| compound | symmetry | system | measured | method | result |
|---|---|---|---|---|---|
| ordered Hf0.6Zr0.4S2 | #164 | sheared by +3% between the [1-100] and [11-20] axes | - | PBE+D3(BJ) | average nearest-neighbor distance ⟨dNN⟩ 2.535 Å; minimum first-shell distance around S 2.532 Å; d_max from S to its first coordination shell 2.563 Å |
| LiFeNb2O6 | Pmm2 | at 8 GPa | - | r²SCAN | mean atomic volume 10.9 Å^3/atom |
| lead(II) zirconate (PbZrO3) | #38 | -0.75% uniaxial strain parallel to [010] | - | GGA-PBEsol | theoretical direct band gap 2.823 eV |
| ordered W0.5Mo0.5Al2 | #22 | - | - | GGA-PBE | enthalpy of formation -0.14 eV per atom |
| Heusler Pd2LiGe | #225 | - | a = 6.01 Å (Heusler (L2_1A type), X-ray diffraction) | GGA-PBE | unit cell dimension a 6.078 Å; density 8.648 g cm⁻³; average nearest-neighbor distance ⟨dNN⟩ 2.632 Å |
| Zr2CrCN2 | #156 | P = 6 GPa | - | GGA-PBE | mean atomic volume 11.0 Å^3/atom |
| ordered In0.5Al0.5P | #46 | - | - | GGA-PBE | density 3.603 g cm⁻³; average nearest-neighbor distance ⟨dNN⟩ 2.431 Å; unit cell dimension a 8.098 Å; b 8.104 Å; unit-cell edge length c 11.45 Å |
| beta-tritin tetranitride | - | -1.5% uniaxial strain parallel to [11-20] | unstrained Sn3N4 (Fd-3m): band gap 1.6 eV (powder, soft X-ray absorption and emission spectroscopy) | GGA-PBEsol | theoretical band gap Eg 0.00 eV |